DFT results

Si2CGe in Pmn21, No. 31, +1.2% strain applied along the [010] axis by PET-OMat-S (machine-learned potential) => cell volume per atom 15 Å^3/atom
RuCoF6 in R-3, No. 148, external pressure of 3 GPa by DFT-PBEsol => cell volume per atom 12 Å^3/atom
TlGaOs in I4mm, No. 107 by PET-OMat-S (machine-learned potential) => cell volume per atom 18 Å^3/atom
AlZnAsSe in R3m, No. 160 by DFT (r2SCAN) => cell volume per atom 23 Å^3/atom
Ga5In3Sb8 in P3m1 by MACE-MPA-0 (machine-learned potential) => cell volume per atom 32 Å^3/atom
ZrCdAg2Se2Te2 in Fmm2, No. 42 by hybrid DFT (HSE06) => cell volume per atom 31 Å^3/atom
TlKI2 in R3m, No. 160 by PET-MAD-S 1.6 (machine-learned potential) => cell volume per atom 44 Å^3/atom
CdHgBeS3 in Imm2, No. 44 by hybrid DFT (HSE06) => cell volume per atom 21 Å^3/atom
SnGe4Si in Imm2, No. 44, external pressure of 3 GPa by hybrid DFT (HSE06) => cell volume per atom 23 Å^3/atom
HfSe2IBr in C2, No. 5 by MACE-MPA-0+D3(BJ) (machine-learned potential) => cell volume per atom 29 Å^3/atom
Pd5TlAs in P4/mmm, No. 123 by OFR2 => cell volume per atom 16 Å^3/atom
H6O2ICl in R3m by r²SCAN+rVV10 => cell volume per atom 13 Å^3/atom
AlN in Fm-3m, -3% biaxial strain in the (110) plane by DFT (LDA) => cell volume per atom 8 Å^3/atom; vs lab value: unstrained AlN (P63mc): volume 10.43 Å³/atom (diffraction)
RuRh2Pt in I-4m2 by DFT (LDA) => cell volume per atom 14 Å^3/atom
Ti4MoWC4 in Pm by TM => cell volume per atom 12 Å^3/atom
Pb2Rh in I4/mcm, No. 140 by PET-OMAD-S (machine-learned potential) => cell volume per atom 22 Å^3/atom; vs lab value: volume 21.64 Å³/atom (diffraction)
Pb4Se3Te in R-3m, No. 166 by PET-MAD-S 1.6 (machine-learned potential) => cell volume per atom 31 Å^3/atom
Ti4WCo5 in P4/mmm by DFT-PBEsol => cell volume per atom 13 Å^3/atom
Al3As2Sb in Imm2, No. 44, +3% isotropic strain within the (010) plane by PET-OMat-S (machine-learned potential) => cell volume per atom 27 Å^3/atom
K2HgSiS4 in I-42m by WC => cell volume per atom 28 Å^3/atom
GaAlN2 in R3m, +1.2% biaxial strain in the (0001) plane by DFT-PBEsol => cell volume per atom 11 Å^3/atom
Na2AsInTe4 in P2/m by MACE-MPA-0 (machine-learned potential) => cell volume per atom 30 Å^3/atom
Ge5S4Se in I4/mmm, No. 139 by PET-OMAD-S (machine-learned potential) => cell volume per atom 20 Å^3/atom
NaNCO in R3m, No. 160 by DFT-PBEsol => cell volume per atom 14 Å^3/atom; vs lab value: volume 13.93 Å³/atom (diffraction)